Pt6 Sc1 Zn1 (space group P4/mmm, tetragonal), Mg_Zn, substituted fraction x = 1/4 / r2SCAN+SOC / average DOS within approximately ±0.4 eV of the Fermi level: 0.668 states/eV per atom
Ti3NbMn4 (space group Pmmm) / r2SCAN+SOC / average DOS within approximately ±0.4 eV of the Fermi level: 1.039 states/eV per atom
fergusonite YNbO₄ (space group C2/c, monoclinic), Sn_Nb, substituted fraction x = 1/4 / r2SCAN+rVV10 (remark: doubtful: it includes the strain energy of another functional's geometry) / ΔE_sub: 6.72 eV
Ag1 Al1 Mg3 Pt1 Y3 (space group P6̄, hexagonal) / r²SCAN / atomic volume: 22.8 Å^3/atom
Ge7 Ir5 (space group I4mm, tetragonal), Fe_Ir (5-fold site), substituted fraction x = 1/15 / r2SCAN+rVV10 / ΔE_sub: 1.28 eV
Br1 Cl3 Cs2 Sn1 (space group I4mm, tetragonal), Sb_Sn, substituted fraction x = 1/5 / vdW-DF2 / total spin magnetic moment of the cell: 1 Bohr magnetons / highest spin moment of any atom: 0.496 Bohr magnetons
Zr2Ni4GaSb (space group P-3m1), neutral Sb vacancy, 32-atom cell / PBEsol+DMFT / largest persistent d-electron local moment in the paramagnet: 0.073 Bohr magnetons / largest instantaneous d-shell magnetic moment: 1.026 Bohr magnetons
Co1 Cu3(010) surface (space group C2/m, monoclinic), slab thickness = 7.4 Å / HSE06 / theoretical electronic band gap: 0.00 eV
In1 Sb1 Se3, Ti_In in a sheet, substituted fraction x = 1/4 / HISS (remark: doubtful) / electron affinity: 4.86 eV
Cd2 S1 Se3 Sn1 (space group P1, triclinic) / HSE06 / formation energy per atom: -0.59 eV per atom
Ga2 Pt9 Y1 (space group P4/mmm, tetragonal), neutral V_Pt (site 4 of 4), 24-atom simulation cell, with respect to the elemental phases / PET-OMAD-S (machine-learned potential) / formation energy: 1.29 eV
Al1 N4 Sc1 Y2 (space group I4̄, tetragonal) / r²SCAN / unit cell dimension a: 5.004 angstrom / lattice constant c: 9.599 angstrom
Ge1 N2 Ti4 (space group Cmcm, orthorhombic), Pb_Ti (14-fold site), substituted fraction x = 1/24 / LDA / average DOS within approximately ±0.4 eV of the Fermi level: 0.527 states/eV per atom
Fe1 Sb2 Sc3 Ti3 (space group P6̄2m, hexagonal) / TPSS / net magnetization: 0.30 Bohr magnetons per atom
Cu1 La2 O4 (space group Cmce, orthorhombic), F_O (6-fold site), substituted fraction x = 1/16 / SevenNet-0 (machine-learned potential) / ΔE_sub: -0.80 eV
AuSn3Sb (space group P21/c), (001) surface, 11.9 Å film / HSE06 (remark: doubtful: it includes the strain energy of another functional's geometry) / specific surface energy: 0.37 J m-2
Sc5ZrRu6 (space group Immm) / PBEsol / bulk modulus B_0: 164 GPa
Co3 Fe1 Pd1 (space group Cmcm, orthorhombic) / r²SCAN (remark: doubtful: it includes the strain energy of another functional's geometry) / formation energy per atom: 0.03 eV per atom
Zr2AgSe4 (space group I41/amd), Ti substituting for Zr, 1 in 8 / PBEsol / average DOS within approximately ±0.4 eV of the Fermi level: 0.452 states/eV per atom / spin polarisation near the Fermi level: 8.57 % / total spin magnetic moment of the cell: 0.841 Bohr magnetons / highest spin moment of any atom: 0.462 Bohr magnetons
ordered HfS₀.₂Se₁.₈ (space group Cm, monoclinic), 2D sheet, 2-layer / HSE06+D3(BJ) / theoretical electronic band gap: 1.30 eV
Co2 Ir1 Pd1 Si2 (space group P4mm, tetragonal) / SevenNet-l3i5 (machine-learned potential) / elastic tensor component C44: 70.84 GPa / VRH Poisson's ratio: 0.383 / polycrystalline P-wave velocity: 5.517 km s⁻¹ / v_t (polycrystal): 2.405 km s⁻¹ / Debye temperature (elastic): 347.7 K
alpha-AgGaO₂, Ge_Ag, substituted fraction x = 1/7 / HSE06 / theoretical widest gap in the density of states around E_F: 1.486 eV / theoretical occupied-unoccupied gap: 0.000 eV / total spin magnetic moment of the cell: 1 Bohr magnetons / highest spin moment of any atom: 0.167 Bohr magnetons [experimental value: undoped AgGaO2 (R-3m): optical gap 2.38 eV (optical onset)]
half-Heusler NiMnSb (space group F-43m), (110) surface, 8.2 Å film / PBEsol / average DOS within approximately ±0.2 eV of the Fermi level: 0.371 states/eV per atom / spin polarisation near the Fermi level: 59.70 % / highest spin moment of any atom: 3.781 Bohr magnetons
Au4 Sc5 Zr1 (space group P4/mmm, tetragonal) / r2SCAN+D3(BJ) / theoretical electronic band gap: 0.00 eV
Al1 Ga3 In2 Sb6 (space group P4̄m2, tetragonal) / PBEsol / theoretical occupied-unoccupied gap: 0.000 eV
ordered Ta₀.₂₅Nb₁.₇₅O₃ (space group R3, rhombohedral) / r²SCAN / electron effective mass m*: 2.60 mₑ
In2 Ir2 La1 (space group I4/mmm, tetragonal) / PET-MAD-S 1.6 (machine-learned potential) / lowest zone-center optical phonon frequency (negative if imaginary): 62.14 cm^-1
Th2N2S (space group P-3m1) / CHGNet 0.3.0 (machine-learned potential) / atomic volume: 19.7 Å^3/atom
ordered Cs₀.₂Rb₀.₈F(100) surface (space group C2/m, monoclinic), slab thickness = 17.4 Å / PET-MAD-S 1.6 (machine-learned potential) / specific surface energy: 0.52 J m-2
Ba1 Cl6 In1 Li1(112̄0) surface (space group P312, trigonal), slab thickness = 6.6 Å / r2SCAN+SOC (remark: doubtful: it includes the strain energy of another functional's geometry) / specific surface energy: 0.18 J m-2
Mo1 Ta1 W1(100) surface (space group I4mm, tetragonal), slab thickness = 12.7 Å / r²SCAN / nearest-neighbor distance averaged over all atoms: 2.681 angstrom / slab thickness between the outermost nuclei: 11.25 angstrom / shortest interatomic distance d_min: 2.529 angstrom
Au1 Ca1 Ga1 In1(100) surface (space group C2/m, monoclinic), slab thickness = 5.2 Å / PBEsol / specific surface energy: 0.85 J m-2